Calculated properties

crystal; space group; case; theory; remark; result; experiment
Mn2Pd6B; Fm-3m; -; DFT (r2SCAN); -; "site magnetic moment (max.) 4.36 μ_B; saturation magnetisation μ_0M_s 0.85 T; magnitude of the spin polarisation of the Fermi-level density of states 49 %; lowest energy among non-FM spin configurations, referenced to FM 28 meV per magnetic atom"; -
Ba5(BO3)3Br; C2221; site: Ba4; a calculation of Ce³⁺'s light (r²SCAN+U ΔSCF and a learned potential's force constants); -; width of each of the two Ce³⁺ emission bands at 300 K 299 meV; -
Al7CaGd7O24Si; P1; -; DFT (r2SCAN); the magnetic order is undecided; magnetization M 0.17 μ_B/atom; -
Ba3O6RbTa; R-3c; -; hybrid DFT (HSE06); -; computed energy band gap 5.07 eV; -
HgCdSi2As4; P2221; -; DFT (r2SCAN); -; "density 5.79 g/cm3; energy above the convex hull of competing phases 19 meV/atom; atomization energy per atom 2.91 eV/atom"; -
O8Sb3Ta; Pc; -; DFT (r2SCAN); -; "density 6.99 g/cm3; energy above the convex hull of competing phases -1 meV/atom; atomization energy per atom 5.12 eV/atom"; -
CsAg2PaTe2S2; C2/m; elements: metals; DFT (r2SCAN); another defect is cheaper; lowest antisite pair formation energy 2.70 eV; -
Zr5TiMo12O47Se; Cm; -; r²SCAN+rVV10; -; atomic volume 15.5 Å³ per atom; -
CSi; P42/mnm; -; DFT (r2SCAN); -; "density 3.10 g/cm3; energy above the convex hull of competing phases 84 meV/atom; atomization energy per atom 6.35 eV/atom"; "CSi (zinc blende, F-43m): cohesive energy 1185 kJ/mol, or 6.141 eV per atom; CSi (α (6H), P63mc): density 3.2 g/cm³"
(001) NiSSe surface; Pmn21; -; r²SCAN+rVV10; may be polar; surface formation energy 0.75 J m-2; -
InLaTe2; R-3m; -; r²SCAN+rVV10; -; magnetization M 0.00 μ_B/atom; -
Ba2Cd3Mo3O18Sr4; P-3; -; r²SCAN+rVV10; -; "conduction-band density of states effective mass 6.29 m0; DOS effective mass m_d* for holes 5.34 m0; closest approach in energy of the next band to the lowest conduction band in the vicinity of the CBM 0.01 eV; smallest principal value of the conduction-band effective mass tensor 3.34 m0; largest principal value of the conduction-band effective mass tensor 4.21 m0; energy separation between the CBM and the opposite-spin conduction band edge 0.00 eV"; -
AcNaS2; R-3m; -; hybrid DFT (HSE06); -; computed energy band gap 3.65 eV; -
Nb4Sr3Zn10; P-6m2; -; r²SCAN+rVV10; -; "shear modulus of elasticity 30 GPa; Young's modulus 77 GPa"; -
Ag2O7Pd2; Fd-3m; -; DFT (r2SCAN); -; bulk modulus K 177 GPa; -
Al2BaO6Zr; P-1; -; hybrid DFT (HSE06); -; computed energy band gap 6.56 eV; -
Sc6Nb2C7; Fm-3m; -; r²SCANh; the magnetic order is undecided; magnetization M 0.06 μ_B/atom; -
(110) As2BaSn surface; I-42d; -; r²SCAN+rVV10; -; surface formation energy 0.61 J m-2; -
AlAu2Sc; P63/mmc; -; DFT (r2SCAN); -; magnetization M 0.00 μ_B/atom; -
AgO2Y; P63/mmc; -; hybrid DFT (HSE06); -; computed energy band gap 3.85 eV; -
CdCuTa4W4; C2/m; -; DFT (r2SCAN); -; "density 16.26 g/cm3; atomization energy per atom 6.88 eV/atom; total density of states (TDOS) at E_F 0.603 per eV per atom"; -
AsCoV; F-43m; -; DFT (r2SCAN); -; formation energy -0.38 eV/atom; -
Ag2CdSiS4; Pmn21; -; r²SCAN+rVV10; -; "density 4.60 g/cm3; energy above the convex hull of competing phases -8 meV/atom; atomization energy per atom 3.65 eV/atom"; -
Rh2SiAs; Pmn21; (101) surface, slab: large; the study of adsorption in BEEF-vdW (on RPBE's structures); -; "Bayesian error estimate σ for the adsorption energy of hydrogen (BEEF-vdW) 0.07 eV; Bayesian error estimate σ for the adsorption energy of sulfur (BEEF-vdW) 0.08 eV; BEEF-vdW ensemble standard deviation of E_ads(H) − E_ads(S) 0.06 eV"; -